DFT results

Compound & Space group & System & lab value & Functional & Remark & Mean atomic volume [Å³ per atom] \\
\hline
PbS2 & P63mc & - & - & vdW-DF-C09 & doubtful: it relaxed to a cell whose proportions differ from the given one's by over 8% & 23.1 \\
orthorhombic TaSi & #62 & - & - & PBEsol & - & 15.0 \\
KCuO & I4/mmm & - & volume = 19.82 Å³/atom (diffraction) & SOGGA & - & 19.2 \\
trigonal Sc3Te2Se & #164 & -4.5% uniaxial strain along [0001] & - & HSE06 & - & 23.1 \\
cubic cadmium(II) selenide & #216 & +1.5% uniaxial strain along [110] & unstrained CdSe (P63mc): volume = 28.05 Å³/atom (diffraction) & LDA & - & 27.6 \\
TaVPt6 & Cmmm & +0.8% biaxial strain in the (001) plane & - & PBEsol & - & 15.1 \\
tetragonal NiLa2P2 & #139 & +1.5% biaxial strain in the (100) plane & - & r²SCAN & - & 25.4 \\
rhombohedral SnPbNa2Cl6 & #146 & -2% uniaxial strain along [0001] & - & AM05 & - & 28.8 \\